| Crystal | Space group | Case | Theory | Remark | Calculated bandgap energy [eV] | experimental value |
|---|---|---|---|---|---|---|
| tetragonal FeRhSi2 | P4/mmm | at the lattice parameters of FeCoSi2 | hybrid DFT (HSE06) | - | 0.00 | - |
| trigonal HgZn7S6Te2 | P3m1 | (0001) in-plane biaxial strain of +3% | TPSSh | - | 0.95 | - |
| tetragonal LiVN2 | I-42d | - | hybrid DFT (HSE06) | - | 2.32 | - |
| rhombohedral Sc2Cu3Ga | R-3m | - | OFR2 | - | 0.00 | - |
| hexagonal La2O3 | P-3m1 | -1.5% uniaxial strain along [11-20] | DD-RSH-CAM | - | 6.45 | unstrained La2O3 (P-3m1): band gap = 5.5 eV (optical edge) |
| cubic LaPt3B | Pm-3m | - | hybrid DFT (HSE06) | - | 0.00 | - |
| tetragonal LiIn5 | P4/mmm | - | hybrid DFT (HSE06) | doubtful: it relaxed to a cell whose proportions differ from the given one's by over 8% | 0.00 | - |
| rhombohedral Rb2BaSnI6 | R3 | - | hybrid DFT (HSE06) | - | 3.56 | - |
| orthorhombic SrCa2SSe2 | Immm | under biaxial strain of -3.6% in the (001) plane, other dimensions fixed | DFT (r2SCAN) | - | 2.25 | - |
| Ag2GaSn | P4/mmm | - | hybrid DFT (HSE06) | - | 0.00 | - |
| triclinic TaSb2 | P-1 | - | hybrid DFT (HSE06) | - | 0.00 | TaSb2 (C2/m): band gap = 0 eV (a metal, no gap) |
| 3C-Ag | - | under biaxial strain of +1.5% in the (110) plane, other dimensions fixed | DFT (PBEsol) | - | 0.00 | unstrained Ag (Fm-3m): band gap = 0 eV (a metal, no gap) |
| trigonal BaIrSnO6 | P312 | - | PBEsol+SOC | not the ground state | 0.00 | - |
| orthorhombic Mo2PtPd3 | Pmm2 | - | DFT (r2SCAN) | - | 0.00 | - |
| rhombohedral Sb2S2Se | R-3m | - | r²SCAN+D3(BJ) | - | 0.66 | Sb2S2Se (alloy, Pnma): band gap = 1.42 eV (film, optical transmission) |
| hexagonal close-packed Pb | - | - | r²SCAN+D3(BJ) | - | 0.00 | Pb (Fm-3m): band gap = 0 eV (a metal, no gap) |
| Ti4WMo3C4 | R3m | - | r²SCAN+SOC | - | 0.00 | - |
| pyrite-type GeN2 | - | under biaxial strain of +1.5% in the (001) plane, other dimensions fixed | RS-DDH | - | 3.39 | - |
| trigonal SrGa2Ge2O8 | P-3 | - | LC-ωPBE | - | 10.62 | - |
| zinc-blende BeS | F-43m | +2% biaxial strain in the (110) plane, other dimensions held | hybrid DFT (HSE06) | - | 4.13 | unstrained BeS (F-43m): band gap = 5.5 eV |
| hexagonal PbTe | P63/mmc | uniaxial [11-20] strain of -0.8% | DFT (PBEsol) | - | 0.00 | unstrained PbTe (phase not stated): band gap = 0.29 eV (300 K, thermal band gap) |
| Ga5AlP4Sb2 | Pmm2 | +0.75% biaxial strain in the (001) plane | hybrid DFT (HSE06) | - | 1.03 | - |
| tetragonal Hf2Au3Zn | P4mm | - | DFT (PBEsol) | - | 0.00 | - |
| orthorhombic Ca3SiO | Imma | -3.6% axial strain along [010] at fixed cross-section | WC | - | 0.00 | unstrained Ca3SiO (Imma): band gap = 0.87 eV (powder, diffuse reflectance) |
| monoclinic NaLiMgCl4 | P2/m | - | DFT (r2SCAN) | - | 6.33 | - |
| tetragonal BaFe2C2 | I4/mmm | (001) in-plane biaxial strain of -3% | SOGGA | - | 0.00 | - |
| MgCdS2 | P-4m2 | -3.6% biaxial strain in the (001) plane | DFT (r2SCAN) | - | 2.61 | - |
| trigonal ZnNbF6 | P312 | at p = 5 GPa | DFT (PBEsol) | - | 0.00 | - |
| trigonal ZnO | P3m1 | (0001) in-plane biaxial strain of +2.4% | QSGW | - | 3.71 | unstrained ZnO (P63mc): band gap = 3.4 eV (298 K) |
| trigonal B3As2Sb | P3m1 | (10-10) in-plane biaxial strain of -1.5% | hybrid DFT (HSE06) | - | 1.15 | - |
| orthorhombic GeSi2 | Imma | (001) in-plane biaxial strain of -3% | hybrid DFT (HSE06) | - | 0.68 | - |
| orthorhombic InGaTe3 | Cmc21 | uniaxial [100] strain of +4.5% | DFT-LDA | - | 0.00 | - |